rutile SnO2: theory against experiment

### C13
| source | value | notes |
|---|---|---|
| HSEsol | 166 GPa | calculated |
| LDA+U | 144.8 GPa | calculated |
| PBE0 | 157 GPa | calculated |
| CHGNet 0.3.0 (machine-learned potential) | 112.3 GPa | calculated |
| MACE-MPA-0+D3(BJ) (machine-learned potential) | 137.5 GPa | calculated |
| PBE+D3 | 121.4 GPa | calculated |
| DFT-HSE06 | 154.3 GPa | calculated |
| DFT (LDA) | 154.8 GPa | calculated |
| PBE+D3(BJ) | 133.9 GPa | calculated |
| DFT-PBE | 127.3 GPa | calculated |
| B3LYP | 140 GPa | calculated |
| DFT-PBEsol | 142.8 GPa | calculated |
| r2SCANh | 160 GPa | calculated |
| DFT-r2SCAN | 151.9 GPa | calculated |
| measured | 155.5 GPa | cassiterite (rutile structure), 298 K |
| measured | 156 GPa | single crystal, ultrasonic pulse superposition |

### Lattice constant c
| source | value | notes |
|---|---|---|
| AM05 | 3.207 Å | calculated |
| DFT-HSE06 | 3.189 Å | calculated |
| r2SCAN+rVV10 | 3.199 Å | calculated |
| DFT-PBEsol | 3.213 Å | calculated |
| revPBE | 3.247 Å | calculated |
| MS2 | 3.225 Å | calculated |
| DFT (LDA) | 3.194 Å | calculated |
| r2SCAN+D4 | 3.197 Å | calculated |
| DFT-PBE | 3.239 Å | calculated |
| B3LYP | 3.215 Å | calculated |
| vdW-DF3-opt2 | 3.229 Å | calculated |
| DFT-r2SCAN | 3.201 Å | calculated |
| r2SCAN0 | 3.172 Å | calculated |
| PBE0 | 3.189 Å | calculated |
| measured | 3.187 Å | powder, room-temperature XRD |
| measured | 3.185 Å | tetragonal |

### Poisson's ratio
| source | value | notes |
|---|---|---|
| DFT-HSE06 | 0.293 | calculated |
| DFT-r2SCAN | 0.295 | calculated |
| revPBE+D3 | 0.299 | calculated |
| DFT-PBE | 0.289 | calculated |
| PBE0 | 0.294 | calculated |
| SevenNet-0 (machine-learned potential) | 0.3 | calculated |
| PET-MAD-S 1.6 (machine-learned potential) | 0.29 | calculated |
| B3LYP | 0.284 | calculated |
| r2SCAN+D4 | 0.297 | calculated |
| DFT-PBEsol | 0.3 | calculated |
| LDA+U | 0.325 | calculated |
| SG4 | 0.3 | calculated |
| vdW-DF-cx | 0.301 | calculated |
| DFT (LDA) | 0.307 | calculated |
| measured | 0.29 | single crystal, Voigt-Reuss-Hill average of ultrasonic elastic constants |
| measured | 0.294 | rutile, 298 K, Hill average from single-crystal constants, ultrasonic pulse |

### Lattice thermal conductivity at 300 K
| source | value | notes |
|---|---|---|
| PET-MAD-S 1.6 (machine-learned potential) | 42.94 W/(m K) | calculated |
| Boltzmann equation in r2SCAN | 46.11 W/(m K) | calculated |
| Boltzmann equation in PET-MAD, on a structure that the potential relaxed and DFT didn't, by the Boltzmann equation in a learned potential | 44.91 W/(m K) | calculated |
| PET-OMat-S+D3(BJ) (machine-learned potential) | 38.01 W/(m K) | calculated |
| Boltzmann equation in PBEsol | 38.27 W/(m K) | calculated |
| Boltzmann equation in the hybrid HSE06, by the Boltzmann equation in HSE06 | 46.87 W/(m K) | calculated |
| DFT-PBEsol | 37.43 W/(m K) | calculated |
| PET-MAD-S 1.6+D3(BJ) (machine-learned potential) | 42.47 W/(m K) | calculated |
| PET-OMat-S (machine-learned potential) | 34.67 W/(m K) | calculated |
| Slack's formula on r2SCAN's elastic constants | 18.2 W/(m K) | calculated |
| DFT-r2SCAN | 45.17 W/(m K) | calculated |
| Boltzmann equation in r2SCAN+rVV10 | 46.56 W/(m K) | calculated |
| Boltzmann equation in the hybrid HSE06 | 46.8 W/(m K) | calculated |
| PET-OMAD-S (machine-learned potential) | 36.58 W/(m K) | calculated |
| measured | 30.3 W/(m K) | thermal conductivity, ceramic, 311 K, 98% SnO2, bulk density 6.62 g/cm3 |
| measured | 0.302 W/(cm K), or 30.2 W/(m K) | thermal conductivity, ceramic, 310.5 K, 98 wt% SnO2, bulk density 6.56 g/cm3 |
| measured | 0.29 W/(cm K), or 29 W/(m K) | thermal conductivity |

### C11
| source | value | notes |
|---|---|---|
| PBE0 | 260 GPa | calculated |
| DFT-HSE06 | 257.4 GPa | calculated |
| MS2 | 230 GPa | calculated |
| r2SCAN+D3(BJ)-ATM | 257.4 GPa | calculated |
| AM05 | 211.2 GPa | calculated |
| DFT-PBE | 208.9 GPa | calculated |
| RPBE | 194 GPa | calculated |
| DFT-PBEsol | 228.7 GPa | calculated |
| HSEsol | 273 GPa | calculated |
| DFT-r2SCAN | 255.2 GPa | calculated |
| WC | 203.8 GPa | calculated |
| PET-OMAD-S (machine-learned potential) | 194 GPa | calculated |
| vdW-DF2 | 186 GPa | calculated |
| DFT (LDA) | 246.8 GPa | calculated |
| measured | 261.7 GPa | single crystal |
| measured | 262 GPa | single crystal, ultrasonic pulse superposition |

### Lattice constant a
| source | value | notes |
|---|---|---|
| DFT-PBEsol | 4.771 Å | calculated |
| revPBE+D3 | 4.793 Å | calculated |
| HSE06+D3 | 4.722 Å | calculated |
| RPBE | 4.875 Å | calculated |
| DFT-HSE06 | 4.755 Å | calculated |
| BLYP | 4.88 Å | calculated |
| optB86b-vdW | 4.787 Å | calculated |
| PBE0 | 4.753 Å | calculated |
| DFT (LDA) | 4.726 Å | calculated |
| r2SCANh | 4.743 Å | calculated |
| B3LYP | 4.801 Å | calculated |
| r2SCAN+D4 | 4.748 Å | calculated |
| DFT-PBE | 4.829 Å | calculated |
| DFT-r2SCAN | 4.763 Å | calculated |
| measured | 4.738 Å | cassiterite |
| measured | 4.737 Å | tetragonal |
| measured | 4.737 Å | rutile, 298 K |